Computed values

| Crystal | Space group | Case | Method | Work function Φ [eV] | lab value |
|---|---|---|---|---|---|
| HgCdTeS | R3m, no. 160 | (0001) slab, outermost layer a half layer of Hg, subsurface Te | r2SCAN+rVV10 | 5.40 | - |
| perovskite MnVO$_{3}$ | - | (120) slab, outermost layer O (out of MnO$_{2}$), subsurface O, MnO (out of MnO$_{2}$) and 2 V | r²SCAN | 4.68 | - |
| Dy2Au2In | P4/mbm | (110) surface, ending in Au over Dy2Au2 | r²SCAN | 4.38 | - |
| GdAu$_{2}$Si$_{2}$ | I4/mmm, no. 139 | (101) slab, outermost layer Au, subsurface Si | r²SCAN | 4.81 | - |
| CaGa$_{4}$ | I4/mmm, no. 139 | (112) slab, outermost layer Ga, subsurface CaGa$_{2}$ | r²SCAN | 3.94 | - |
| beta-NiAl | - | (111) slab, outermost layer Al, subsurface Ni | r²SCAN | 4.38 | NiAl (CsCl structure (B2), Pm-3m): work function = 4.81 eV ((110) face, photoemission low-energy cutoff) |
| CuTiSn$_{2}$S$_{5}$ | Cmc2$_{1}$, no. 36 | (021) slab, outermost layer S, subsurface S and S | r2SCAN+rVV10 | 5.64 | - |
| BeZnSn$_{2}$As$_{4}$ | I$\bar{4}$2m, no. 121 | (110) slab, outermost layer a half layer of As, subsurface 2 Sn | r²SCAN | 4.58 | - |
| PuRuB$_{2}$ | Pnma, no. 62 | (100) slab, outermost layer Ru, subsurface 2 B | r²SCAN | 3.84 | - |
| Hf$_{3}$MoC$_{4}$ | R$\bar{3}$m, no. 166 | (0001) slab, outermost layer a half layer of Mo, subsurface C | r²SCAN | 3.22 | - |
| ternary skutterudite Rh2Ge3Se3 | R-3 | (11-20) surface, ending in Ge over Ge2Se2 | r²SCAN | 4.64 | - |
| HfTi$_{6}$Sn$_{4}$ | R$\bar{3}$m, no. 166 | (10$\bar{1}$1) slab, outermost layer a half layer of Hf, subsurface TiSn | r²SCAN | 4.07 | - |
| MoRu$_{3}$ | Pmmn, no. 59 | (010) slab, outermost layer MoRu, subsurface 2 Ru | r²SCAN | 4.16 | - |
| PdAu$_{4}$In$_{2}$ | Cmmm, no. 65 | (110) slab, outermost layer a half layer of Au, subsurface AuIn | r²SCAN | 4.51 | - |
| Ti8C2N3 | C2/m | (221) surface, ending in Ti8C2N3 over Ti8C2N3 | r²SCAN | 3.64 | - |
| A15 V$_{3}$Sb | - | (110) slab, outermost layer a half layer of Sb, subsurface V | r²SCAN | 4.43 | - |
| CaCuRhO$_{4}$ | Imma, no. 74 | (011) slab, outermost layer O, subsurface 2 O | r²SCAN | 5.77 | - |
| Fe2Co3Ge | P-3m1 | (01-12) surface, ending in Fe2Co3Ge over Fe2Co3Ge | r²SCAN | 4.79 | - |
| HfNiZn$_{5}$ | P4/mmm, no. 123 | (001) slab, outermost layer HfZn, subsurface 2 Zn | r²SCAN | 3.65 | - |
| Gd$_{3}$ScO | Pm$\bar{3}$m, no. 221 | (110) slab, outermost layer a half layer of GdScO, subsurface 2 Gd | r²SCAN | 3.09 | - |
| NbW$_{5}$ | Cmmm, no. 65 | (001) slab, outermost layer NbW$_{2}$, subsurface 3 W | r²SCAN | 4.66 | - |
| Au4Al | P213 | (111) surface, ending in 3 Au over 3 Au and Al | r²SCAN | 5.02 | - |
| Sc$_{5}$SbSe$_{5}$ | C2/m, no. 12 | (010) slab, outermost layer Sc$_{5}$SbSe$_{5}$, subsurface Sc$_{5}$SbSe$_{5}$ | r²SCAN | 3.60 | - |
| YCu$_{4}$In | F$\bar{4}$3m, no. 216 | (110) slab, outermost layer a half layer of Cu, subsurface YCu$_{2}$In | r²SCAN | 4.15 | - |